Q: What does RPBE give for wadsleyite (Mg2SiO4) (Imma, orthorhombic) (compare: structure)?
A: The bandgap computed using the RPBE functional is 4.45 eV.
Experimentally, Mg2SiO4 (forsterite, olivine, Pnma) has a band gap of 8.8 eV (approximate).

Task: estimate the RPBE result for hexagonal Ni2In (P6_3/mmc, hexagonal) (compare: mixture).
Answer: bandgap computed using the RPBE functional 0.00 eV

Task: estimate the RPBE result for Mg6Rh (Cmcm) (compare: elements).
Answer: bandgap computed using the RPBE functional 0.00 eV

Q: What does RPBE give for hexagonal Pd2Ge (P-62m, hexagonal) (compare: elements)?
A: The bandgap computed using the RPBE functional is 0.00 eV.

Task: estimate the RPBE result for CuSn2Sb3 (Cc, monoclinic) (compare: mixture).
Answer: bandgap computed using the RPBE functional 0.00 eV

Task: estimate the RPBE result for cubic perovskite YRh3B (compare: elements).
Answer: bandgap computed using the RPBE functional 0.00 eV
In the lab, it shows a band gap of 0 eV (a metal, no gap).

Q: What does RPBE give for AlGeO3 (P-31m, trigonal) (compare: mixture)?
A: The bandgap computed using the RPBE functional is 2.89 eV.

Q: What does RPBE give for Sc3RhSi3 (Pnma, orthorhombic) (compare: mixture)?
A: The bandgap computed using the RPBE functional is 0.00 eV.